Simulation summary

Q: What does r²SCAN+rVV10 give for Ag2SiTe2Se (Cmc2_1, no. 36)?
A: The static permittivity is 12.2.

Task: estimate the r2SCAN result for ilmenite-type MgSnO3 (R-3).
Answer: static permittivity 9.9
Experimentally, MgSnO3 (phase not stated) has a static permittivity of 33 (ceramic, 293 K, at 1 MHz).

Task: estimate the r²SCANh result for NaZnAsO4 (P6_3, no. 173).
Answer: static permittivity 7.4

Q: What does r2SCAN give for monoclinic LaTaO4 (P21/c)?
A: The static permittivity is 62.4.
Measurements on it find a static permittivity of 21.2 (monoclinic P21/c, ceramic, 300 K, infrared reflectivity fit).

Task: estimate the r2SCAN result for MgHfO3 (R-3, no. 148).
Answer: static permittivity 13.9

Q: What does B3LYP give for Cu2SiSe2S (Cmc21)?
A: The static permittivity is 9.8.

Q: What does r²SCANh give for RbLuZnSe3 (Cmcm, no. 63)?
A: The static permittivity is 10.6.

Task: estimate the r²SCAN0 result for MgAl6O10 (Cm, no. 8).
Answer: static permittivity 8.0
Experiment gives Mg0.4Al2.4O4 (alloy, spinel, Fd-3m) a static permittivity of 7.5 (ceramic, microwave frequency).

Q: What does r²SCAN+U, with HSE06's ε∞ give for ZnMn2O4 (I4_1/amd, no. 141)?
A: The static permittivity is 10.7.

Q: What does r²SCAN+rVV10 give for Cu2BeSnTe4 (I-4, no. 82)?
A: The static permittivity is 14.7.

Q: What does HSE06 give for ZrOTe (P4/nmm, no. 129)?
A: The static permittivity is 16.6.

Task: estimate the r²SCAN+rVV10 result for ordered GaSe0.5S0.5 (Pnma, no. 62).
Answer: static permittivity 8.4

Q: What does r²SCANh give for Y3AlO6 (Cmc2_1, no. 36)?
A: The static permittivity is 12.8.

Q: What does r²SCANh give for Ca5(BO3)3F (Cm, no. 8)?
A: The static permittivity is 10.1.

Task: estimate the r²SCANh result for ZnAl2GeN4 (Pmn2_1, no. 31).
Answer: static permittivity 8.7

Task: estimate the HSE06 result for Li2ZnGeS4 (I-4, no. 82).
Answer: static permittivity 7.2

Q: What does r²SCANh give for defect chalcopyrite ZnGa2Te4 (I-4, no. 82)?
A: The static permittivity is 10.9.

Q: What does HSE06 give for Na5InO4 (Pmmn, no. 59)?
A: The static permittivity is 6.6.

Q: What does r²SCAN+rVV10 give for KCd2Br5 (P2_1/m, no. 11)?
A: The static permittivity is 8.6.

Task: estimate the HSEsol result for CuAu-I In0.5Al0.5As.
Answer: static permittivity 11.8

Task: estimate the r²SCANh result for LiNbO2 (P63/mmc).
Answer: static permittivity 14.5

Task: estimate the r²SCANh result for tetragonal beta-Bi2O3.
Answer: static permittivity 36.6
As measured, Bi2O3 (P21/c) has a static permittivity of 18.2 (298 K, at 2 MHz).

Q: What does r²SCAN+U, with HSE06's ε∞ give for Ca2TaMoO6 (P21/m)?
A: The static permittivity is 26.4.

Task: estimate the r²SCANh result for wollastonite-type CaGeO3.
Answer: static permittivity 7.4
Experiment gives CaGeO3 (perovskite, Pnma) a static permittivity of 25 (approximate, decompressed high-pressure phase, infrared reflectivity).